Calculations on PdMnTeO₆ (P-31c, No. 163) with hybrid DFT (HSE06) yield a volume of 12 Å³/atom.

Calculations on In3Ga4Al5As12 (I-4) with DFT (r2SCAN) yield a volume of 24 Å³/atom.

Calculations on FeAlCrO4 (P4122) with DFT (r2SCAN) yield a volume of 10 Å³/atom.

With DFT (r2SCAN), we obtain for Pd3Au7 (C2/m) a volume of 17 Å³/atom.

Calculations on Li2CuVS4 (I-42m) with DFT (r2SCAN) yield a volume of 19 Å³/atom.

Calculations on Ti2Te3S (P-3m1) with r2SCAN+rVV10 yield a volume of 26 Å³/atom.

Calculations on TbCrSi (P-62m) with DFT (r2SCAN) yield a volume of 20 Å³/atom.

With r2SCAN+rVV10, we obtain for B₂AsP (P3m1, No. 156) a volume of 13 Å³/atom.

Calculations on LiMg12Ni4TcO18 (P4/nmm) with r2SCAN+U yield a volume of 9 Å³/atom.

Calculations on V₂U₂CuCsO₁₂ (Pc, No. 7) with DFT (r2SCAN) yield a volume of 17 Å³/atom.

Measurements on NdN (Fm-3m) find a volume of 16.87 Å³/atom (diffraction). With DFT (r2SCAN), we obtain for rock salt neodymium mononitride (no spin) a volume of 17 Å³/atom.

In experiments on BeSiN2 (Pna21), the volume is 8.36 Å³/atom (diffraction). With hybrid DFT (HSE06), we obtain for beryllium silicon nitride (BeSiN₂) (I-42d, No. 122) a volume of 9 Å³/atom.

With DFT (r2SCAN), we obtain for Ir₅Mn₃ (Cmmm, No. 65) a volume of 14 Å³/atom.

Calculations on Hf3ZrSi2 (Cmmm) with DFT (r2SCAN) yield a volume of 19 Å³/atom.

Calculations on GaPdY₂ (P2₁/m, No. 11) with DFT (r2SCAN) yield a volume of 23 Å³/atom.

With r2SCAN+U, we obtain for Cu₆NaO₈ (Fm-3m, No. 225) a volume of 12 Å³/atom.

With r2SCAN+rVV10, we obtain for Li₃NaRb₄O₄ (Cm, No. 8) a volume of 17 Å³/atom.

Measurements on Cu2Y2O5 (Pna21) find a volume of 13.05 Å³/atom (diffraction). With r2SCAN+U+rVV10, we obtain for Cu₂Y₂O₅ (Pna2₁, No. 33) a volume of 13 Å³/atom.

Calculations on BiSm₂Sb (P6₃/mmc, No. 194) with DFT (r2SCAN) yield a volume of 33 Å³/atom.

With r2SCAN+rVV10, we obtain for Ti₃NaSb₅ (P6/mmm, No. 191) a volume of 27 Å³/atom.

Calculations on Nb₃CsO₈ (Cmcm, No. 63) with hybrid DFT (HSE06) yield a volume of 16 Å³/atom.

Calculations on LaNb2O6 (C2/m) with DFT (r2SCAN) yield a volume of 14 Å³/atom.

Calculations on Hf₂MgLiB₅ (P-3m1, No. 164) with DFT (r2SCAN) yield a volume of 12 Å³/atom.

With r2SCAN+U, we obtain for erbium dititanate (Er₂Ti₂O₇) (Fd-3m, No. 227) a volume of 11 Å³/atom.

Calculations on PdCO₃ (P-3m1, No. 164) with r2SCAN+rVV10 yield a volume of 15 Å³/atom.

Calculations on RbCa3Ge4 (Pmmn) with DFT (r2SCAN) yield a volume of 27 Å³/atom.

With r2SCAN+rVV10, we obtain for Cd2ZnSe3 (Imm2) a volume of 26 Å³/atom.

With DFT (r2SCAN), we obtain for Co3Al3Si (R-3m) a volume of 12 Å³/atom.

Calculations on HfBa₃O₅ (P4/mmm, No. 123) with DFT (r2SCAN) yield a volume of 18 Å³/atom.

With DFT (r2SCAN), we obtain for Cd₃MgTe₄ (R3m, No. 160) a volume of 35 Å³/atom.

With DFT (r2SCAN), we obtain for Zr₃Sc₄RbN₈ (P6₃/mmc, No. 194) a volume of 13 Å³/atom.

Calculations on Y3Mg2AlSi2O12 (I41/acd) with DFT (r2SCAN) yield a volume of 11 Å³/atom.